Simulation summary

strontium carbonate (space group R3m, #160) by SevenNet-0 (machine-learned potential) → bulk modulus 48 GPa; vs lab value: SrCO3 (Pnma): bulk modulus = 64 GPa (Brillouin scattering)
CsBi2F7 (space group Cmmm, #65) by SOGGA → bulk modulus 50 GPa
IrCuZn4Si2 (space group P-6m2, #187) by PBEsol → bulk modulus 138 GPa
Rh2Ni2Mg3In (space group Fmmm, #69) by PBEsol → bulk modulus 128 GPa
Pd4Cu2InSn (space group Cmmm, #65) by SevenNet-0 (machine-learned potential) → bulk modulus 137 GPa
Mg3ZrAu4 (space group Im-3m, #229) by PET-OMat-S (machine-learned potential) → bulk modulus 86 GPa
Co2Cu5Ni (space group P2/m) by r²SCAN → bulk modulus 180 GPa
SrPbSO6 (space group P312, #149) by PBEsol → bulk modulus 99 GPa
HfNi4Pt (space group F-43m, #216) by PBEsol → bulk modulus 233 GPa
Fe3Se (space group Cmcm) by SevenNet-0 (machine-learned potential) (remark: doubtful: it relaxed to a cell whose proportions differ from the given one's by over 8%) → bulk modulus 106 GPa
YRh3Ga2 (space group P6/mmm) by PET-OMAD-S (machine-learned potential) → bulk modulus 157 GPa
La2Co2SnSi (space group P4mm) by PBEsol (remark: doubtful: it relaxed to a cell whose proportions differ from the given one's by over 8%) → bulk modulus 68 GPa
CoNi3Cu2 (space group P2/m, #10) by PBEsol → bulk modulus 209 GPa
CsZnP (space group P-6m2, #187) by PBEsol → bulk modulus 39 GPa
ordered W0.5Mo0.5Pt (space group Pmmm, #47) by r²SCAN → bulk modulus 308 GPa
Na3Ir3Se5S (space group Cm, #8) by PET-OMAD-S (machine-learned potential) → bulk modulus 60 GPa